r²SCAN+U run on calcite-type SrCO3 (space group R-3c) finished: volume = 14 Å³ per atom [experimental value: SrCO3 (Pnma): volume = 12.84 Å³/atom (diffraction)]
r²SCAN+U run on BaTi2O4 (space group No. 11) finished: volume = 15 Å³ per atom
DFT-r2SCAN run on Gd2RuO5 (space group No. 62) finished: volume = 14 Å³ per atom
DFT-r2SCAN run on MgNiFeRuO6 (space group No. 146) finished: volume = 10 Å³ per atom